cubic CdF2: theory against experiment

Lattice constant a. Calculations give 5.489 Å with DFT (PBE), 5.296 Å with DFT (LDA), 5.365 Å with r2SCAN+rVV10, 5.389 Å with DFT (r2SCAN), 5.433 Å with optB88-vdW, 5.476 Å with revPBE+D3, 5.416 Å with hybrid DFT (HSE06), 5.518 Å with BEEF-vdW, 5.401 Å with vdW-DF-cx, 5.413 Å with PBE0, 5.393 Å with DFT (PBEsol), 5.36 Å with r2SCAN0, 5.549 Å with revPBE and 5.459 Å with rVV10. In the lab it is 5.388 Å (cubic), 5.39 Å (cF12), 5.389 Å (fluorite) and 5.391 Å (powder X-ray diffraction).

Static dielectric constant. Calculations give 8.153 with DFT (PBEsol), 9.41 with revPBE+D3, 9.48 with DFT (PBE), 7.54 with r2SCAN+rVV10, 8.668 with PBE+D3, 7.91 with DFT (r2SCAN), 7.889 with PBEsol+D3(BJ), 7.73 with r2SCAN+D4, 7.77 with r2SCANh, 8.96 with hybrid DFT (HSE06), 7.61 with r2SCAN0, 8.79 with PBE0, 11.1 with revPBE and 7.638 with DFT (LDA). In the lab it is 8.33 (fluorite, 298 K), 8.3 (fluorite), 8 (cubic fluorite, radio-frequency impedance) and 8.49 (fluorite, 298 K).

Direct gap. Calculations give 3.46 eV with optB88-vdW, 6.16 eV with GW (G0W0 from PBE), 4.26 eV with r2SCAN+rVV10, 6.16 eV with GW (G0W0 from PBEsol), 4.24 eV with DFT (r2SCAN), 6.35 eV with GW (G0W0 from LDA), 5.80 eV with hybrid DFT (HSE06), 7.24 eV with GW (G0W0 from HSE06), 3.33 eV with DFT (LDA), 6.93 eV with mBJ, 7.71 eV with evGW@r2SCAN, 4.13 eV with SCAN, 3.37 eV with DFT (PBEsol) and 3.44 eV with DFT (PBE). Experiment gives 8.7 eV (smallest direct gap) and 8.4 eV (smallest direct gap).